Zr5Sn4 (space group P63/mcm) / r²SCAN / density: 7.691 g/cm³ / mean distance to the nearest neighbour: 2.923 Å / lattice constant a: 8.829 Å / lattice constant c: 5.955 Å / mean distance from the Sn site to its first shell of neighbours: 3.044 Å; vs expt.: a = 8.765 Å (hexagonal Ti5Ga4-like filled Mn5Si3 type (Ti5Si4 type in paper), powder XRD)
Sr4In2Hg6Sn3Ge5 (space group Fmm2) / HSE / energy of formation: -0.3 eV/atom
L12 titanium trialuminide, -2% [110] uniaxial strain / revTPSS / volume: 15 Å³/atom
Ga5ScN6 (space group Pmm2) / MGGAC / hole mass (harmonic mean over directions): 0.550 m_e